First-principles data

1. NiWZr₂ (space group P4/mmm): r2SCAN volume 17.6 Å³ per atom
2. Ga3Al2P3Sb2 (space group Imm2): r2SCAN volume 23.5 Å³ per atom
3. PtRh₂ScB (space group P4/mmm): HSE06 volume 13.9 Å³ per atom
4. SiGe (space group P3m1), at 3 GPa: GFN1-xTB (tight binding) volume 22.3 Å³ per atom
5. Ag5Zn (space group P-6m2): PBEsol volume 16.2 Å³ per atom
6. rhombohedral Bi₂Te₃ (space group R-3m), -2.4% uniaxial strain along [1-100]: HSE06+D3 volume 34.2 Å³ per atom [experiment: unstrained Bi2Te3 (R-3m): volume = 33.87 Å³/atom (diffraction)]
7. Mo₂NbC₂ (space group R-3m): r2SCAN+SOC volume 12.0 Å³ per atom
8. LiScSn2O6 (space group R3), -2.4% uniaxial strain along [0001]: r2SCAN+rVV10 volume 11.2 Å³ per atom
9. Zn₄SSe₃ (space group I-42m): PET-MAD-S 1.6+D3(BJ) (machine-learned potential) volume 21.5 Å³ per atom
10. IrFeRbAs₂ (space group I-4m2): LDA (remark: doubtful) volume 20.1 Å³ per atom
11. LaAgAuSi2 (space group F222): r2SCAN+SOC volume 19.5 Å³ per atom
12. BeO (space group P6₃/m), at 4.5 GPa: Tersoff (force field) volume 9.1 Å³ per atom [experiment: BeO (P63mc) at ambient pressure: volume = 6.90 Å³/atom (diffraction)]
13. CuSi2 (space group P4/mmm): PET-OMat-S (machine-learned potential) volume 14.2 Å³ per atom
14. α-Ta₂C (space group P-3m1): MACE-MPA-0 (machine-learned potential) volume 13.8 Å³ per atom [experiment: volume = 13.77 Å³/atom (293 K, diffraction)]
15. Nb5Ni (space group Cmmm), +2% biaxial strain in the (001) plane: PBEsol volume 16.7 Å³ per atom [experiment: unstrained Nb5Ni (Fd-3m): volume = 16.44 Å³/atom (diffraction)]
16. Ag4Cd2Si2SeS7 (space group Pm): PBEsol volume 21.9 Å³ per atom
17. Au₃Y₂Si (space group R-3m): HSE12s volume 20.0 Å³ per atom
18. spinel Mg₂SiO₄, -2.4% biaxial strain in the (001) plane: rigid-ion Morse (force field) volume 9.4 Å³ per atom [experiment: unstrained Mg2SiO4 (Fd-3m): volume = 9.36 Å³/atom (diffraction)]
19. PN (space group C2/m): rev-vdW-DF2 volume 20.2 Å³ per atom
20. Cu₂BeBrCl₃ (space group Cm), -1.6% biaxial strain in the (010) plane: HSE06 volume 21.7 Å³ per atom
21. Sn₂SiGe₅ (space group Cm), +1% biaxial strain in the (001) plane: PET-MAD-S 1.6 (machine-learned potential) volume 25.7 Å³ per atom
22. AgRb₃I₄ (space group Cmmm): r2SCAN volume 45.6 Å³ per atom
23. BiSbIn₂O₆ (space group R3): BEEF-vdW volume 15.6 Å³ per atom
24. Mg2Cd4S5Se (space group Pmm2): MACE-MPA-0 (machine-learned potential) volume 20.4 Å³ per atom